DFT results

PBE run on PrRu4Si2 (Cmmm), no spin finished: mean atomic volume = 16.3 Å³/atom
r2SCAN run on MnGa2Se4 (I-4) finished: mean atomic volume = 25.2 Å³/atom [experimental value: volume = 24.76 Å³/atom (diffraction)]